First-principles data

Q: What does PET-OMat-S (machine-learned potential) give for NbIrIn (P-62m, No. 189)?
A: The atomic volume is 17.6 Å3/atom.

Task: estimate the hybrid DFT (HSE06) result for Cd3Se2Te (I-4m2).
Answer: theoretical energy gap 1.31 eV

Experimentally, unstrained Fe2CoGe (F-43m) has a saturation moment per atom of 1.35 μB (polycrystal, 5 K, SQUID magnetometry at 5 T).
Task: estimate the optB88-vdW result for Fe2CoGe (P4/mmm) (+1% biaxial strain in the (100) plane).
Answer: net magnetization 1.32 μB per atom

Q: What does DFT (r2SCAN) give for BaAg2SiSTe3 (Cm, No. 8)?
A: The hole effective mass (harmonic mean over directions) is 0.468 m0.